Calculated properties

## wurtzite AlAs (P63mc, No. 186), -1.5% (0001) biaxial strain
rev-vdW-DF2 results
atomic volume: 22.9 Å3/atom
experiment: unstrained AlAs (F-43m): volume 22.67 Å³/atom (diffraction)

## vanadium tin sulfide (VSnS4) (C2/m, No. 12)
PBE+D3(BJ) results
atomic volume: 19.5 Å3/atom

## Fe2PBi (P-6m2, No. 187), 5 GPa
CHGNet 0.3.0 (machine-learned potential) results
atomic volume: 15.3 Å3/atom

## ordered Al0.25Ga0.75N (Cm, No. 8), Cm chemical order, 46% hetero-pairs
PET-OMAD-S (machine-learned potential) results
atomic volume: 11.2 Å3/atom

## rutile (TiO2), -0.75% (001) biaxial strain
r2SCAN meta-GGA results
atomic volume: 10.3 Å3/atom
experiment: unstrained TiO2 (P42/mnm): volume 10.39 Å³/atom (diffraction)

## intermetallic CuAl3 (R-3m, No. 166)
SevenNet-l3i5 (machine-learned potential) results
atomic volume: 15.0 Å3/atom

## Ag2AuSn (F-43m)
MACE-MPA-0 (machine-learned potential) results
atomic volume: 19.5 Å3/atom

## lead tin sulfide (PbSnS2) (R-3m, No. 166)
MACE-MPA-0 (machine-learned potential) results
atomic volume: 26.2 Å3/atom

## CuAu-ordered GaP0.5As0.5, +1% (001) biaxial strain
PET-OMAD-S (machine-learned potential) results
atomic volume: 21.6 Å3/atom

## potassium niobium oxide (KNbO3) (P4mm, No. 99), +0.75% (001) biaxial strain
DFT-LDA results
atomic volume: 12.6 Å3/atom
experiment: unstrained KNbO3 (P4mm): volume 12.98 Å³/atom (diffraction)

## Sr3CoVO7 (Aea2)
PBE+U results
atomic volume: 13.1 Å3/atom

## Mn2SeTe (P2/m)
r2SCAN meta-GGA results
atomic volume: 22.5 Å3/atom

## Pt5Ni3 (Cmm2), +2% biaxial strain in the (100) plane
GGA-PBE results
atomic volume: 14.4 Å3/atom

## tetragonal HfO2, +2% (001) biaxial strain
rSCAN results
atomic volume: 11.2 Å3/atom
experiment: unstrained HfO2 (P21/c): volume 11.53 Å³/atom (diffraction)

## ordered CdS0.25Se0.75 (P4/mmm, No. 123)
PET-OMat-S (machine-learned potential) results
atomic volume: 23.1 Å3/atom

## NiPdGeSi (Pm, No. 6)
GGA-PBE results
atomic volume: 14.6 Å3/atom

## CdZnTe2 (P-4m2)
MACE-MPA-0 (machine-learned potential) results
atomic volume: 33.2 Å3/atom

## ScBP2 (P-3m1, No. 164)
r2SCAN meta-GGA results
atomic volume: 15.1 Å3/atom

## ordered SnS0.5Se0.25Te0.25 (Pmm2, No. 25)
rev-vdW-DF2 results
atomic volume: 26.9 Å3/atom

## zinc-blende InP (F-43m, No. 216), -2% (001) biaxial strain
PET-OMat-S+D3(BJ) (machine-learned potential) results
atomic volume: 25.1 Å3/atom
experiment: unstrained InP (F-43m): volume 25.41 Å³/atom (diffraction)

## FeTeS (Pmn21)
GGA-PBEsol results
atomic volume: 16.6 Å3/atom

## fcc Ir
GGA-PBE results
atomic volume: 14.5 Å3/atom
experiment: volume 14.15 Å³/atom (diffraction)

## intermetallic Nb3Ru6Co2Ni (Pmm2, No. 25), 4 GPa
GGA-PBE results
atomic volume: 13.7 Å3/atom

## PbSiP2 (P3m1), -1.6% biaxial strain in the (0001) plane
PBE+D3(BJ) results
atomic volume: 24.7 Å3/atom

## barium zirconium titanium oxide (Ba3ZrTi2O9) (P4/mmm, No. 123)
rigid-ion Morse (force field) results
atomic volume: 13.5 Å3/atom

## ordered Ge0.25Si0.75C (P3m1, No. 156), -1.5% (0001) biaxial strain
GGA-PBEsol results
atomic volume: 10.4 Å3/atom

## BiNbTe4 (Imma), -0.5% biaxial strain in the (010) plane
r2SCAN meta-GGA results
atomic volume: 34.5 Å3/atom

## 2H delafossite AlAuO2
GGA-PBE results
atomic volume: 11.5 Å3/atom

## bct Sn (I4/mmm, No. 139)
AM05 results
atomic volume: 26.1 Å3/atom
experiment: volume 29.51 Å³/atom (diffraction)

## gallium lutetium oxide (GaLu3O6) (R3, No. 146)
DFT-LDA results
atomic volume: 12.0 Å3/atom

## ordered Mg0.25Cd0.125Zn0.625Se (R3m, No. 160), -2% (0001) biaxial strain
CHGNet 0.3.0 (machine-learned potential) results
atomic volume: 24.7 Å3/atom

## zirconium niobium nitride (ZrNbN2) (P4/mmm, No. 123), +0.75% uniaxial strain parallel to [100]
PET-MAD-S 1.6 (machine-learned potential) results
atomic volume: 11.5 Å3/atom